Calculated properties

At the PBE+D3(BJ) level, TaW2MoS8 [P-6m2] shows a lattice constant a of 3.190 Å, a lattice constant c of 24.09 Å, a density of 7.049 g/cm³, a mean distance to the nearest neighbour of 2.420 Å, a shortest distance from W to its first shell of neighbours of 2.414 Å and a longest distance from W to its first shell of neighbours of 2.415 Å. According to SCAN, ordered InP0.5As0.5 [P-4m2] (-0.5% isotropic strain within the (001) plane) has a computed band gap of 0.5 eV. According to PBE+U, MnAuFeO4 [Pnma] has a lattice constant a of 10.00 Å, a lattice constant b of 6.021 Å and a lattice constant c of 5.590 Å. At the HSE06 hybrid DFT level, SiO2 [Pna21] (+3.6% axial strain along [001] at fixed cross-section) shows a computed smallest direct gap of 7.335 eV. In experiments on unstrained SiO2 (P42/mnm), the optical gap is 8.75 eV (single crystal, 290 K, optical absorption threshold). According to DFT (PBEsol), K2AgVSe4 [Fddd] (-2% isotropic strain within the (001) plane) has a computed smallest direct gap of 1.018 eV. According to DFT (PBE), WCoGe [P-62m] (spins ferromagnetic) has a computed band gap of 0.0 eV. At the DFT (PBE) level, ordered Ba0.5Sr0.5CuO2 [Amm2] (-0.8% uniaxial strain parallel to [100]) shows a longest distance from Cu to its first shell of neighbours of 2.019 Å and a mean transverse strain of 0.198 %. According to r²SCAN+rVV10, NbSeTe [P63mc] has a density of states within about 0.2 eV of the Fermi level of 0.981 states/eV per atom. At the PET-MAD-S 1.6 (machine-learned potential) level, Co8Ge5Si3 [R3] (at 3 GPa) shows a volume of 11 Å³ per atom. At the PBE+U level, RbFeSnO4 [P31c] shows a lattice constant a of 5.736 Å and a lattice constant c of 9.892 Å. According to rev-vdW-DF2, PdSe2O5 [C2/c] (+6.75% shear strain between [001] and [010]) has a mean distance to the nearest neighbour of 1.774 Å, a shortest distance from Se to its first shell of neighbours of 1.714 Å and a longest distance from Se to its first shell of neighbours of 1.826 Å. At the r2SCAN meta-GGA level, RbH2PO3Te [Cm] (remark: doubtful: it includes the strain energy of another functional's geometry) shows a formation energy of -1.4 eV per atom. According to DFT (PBEsol), Sc3InAl2N6 [Amm2] has a volume of 12 Å³ per atom. At the DFT (PBE) level, rhombohedral BaTiO3 (-1.5% axial strain along [0001] at fixed cross-section) shows a lowest optical phonon at the zone centre (negative if imaginary) of 159.1 cm⁻¹, a mean electronic relative permittivity of 5.670, a long-wavelength refractive index (mean over directions) of 2.381 and a birefringence (extraordinary less ordinary index) of -0.138. Measurements on unstrained BaTiO3 (P4mm) find an electronic permittivity of 5.4 and a size of the birefringence of 0.097 (single crystal, at 450 nm). Measurements on unstrained BaTiO3 (phase not stated) find a refractive index of 2.4 (single crystal, at 589 nm, described as isotropic). At the PET-MAD-S 1.6 (machine-learned potential) level, K2Na3F5 [I4/mmm] shows an elastic constant C44 of 17.36 GPa, a Poisson's ratio (Hill average) of 0.256, a longitudinal speed of sound in a polycrystal of 5.200 km/s, a transverse speed of sound in a polycrystal of 2.977 km/s and an elastic Debye temperature of 397.3 K. At the DFT (PBE) level, MgCuW2O8 [P2] shows a density of states within about 0.4 eV of the Fermi level of 0.212 states/eV per atom, a spin polarisation near the Fermi level of -82.56 % and a largest spin moment on one atom of 0.623 μB.